{"compound": "SrC2-II", "method": "PBEsol", "cell volume per atom [Å3/atom]": 18.7, "experimental value": "volume 19.25 Å³/atom (diffraction)"}